{"formula": "Ni", "sg": "Fm-3m", "expt.": "bulk modulus = 186 GPa", "xc": "DFT (PBE)", "bulk elastic modulus [GPa]": 199}
{"formula": "Ca4P2O", "sg": "I4/mmm, no. 139", "xc": "PET-OMat-S (machine-learned potential)", "bulk elastic modulus [GPa]": 62}
{"formula": "CoNiF4", "sg": "Cmmm, no. 65", "xc": "PET-OMat-S (machine-learned potential)", "bulk elastic modulus [GPa]": 105}
{"formula": "IrPtSi2", "sg": "Pmn21, no. 31", "xc": "PET-OMAD-S (machine-learned potential)", "bulk elastic modulus [GPa]": 207}
{"formula": "ZrO2", "sg": "Pbca", "expt.": "bulk modulus = 290 GPa (OI)", "xc": "DFT (PBEsol)", "bulk elastic modulus [GPa]": 178}
{"formula": "W2Nb3", "sg": "Fmmm, no. 69", "xc": "PET-MAD-S 1.6 (machine-learned potential)", "bulk elastic modulus [GPa]": 150}
{"formula": "Ti3Mo3Cu7", "sg": "R3m, no. 160", "xc": "PET-OMat-S (machine-learned potential)", "bulk elastic modulus [GPa]": 159}
{"formula": "Fe", "sg": "Fm-3m, no. 225", "expt.": "Fe (Im-3m): bulk modulus = 166.9 GPa (single crystal, from literature single-crystal elastic constants)", "xc": "MEAM (force field)", "bulk elastic modulus [GPa]": 172}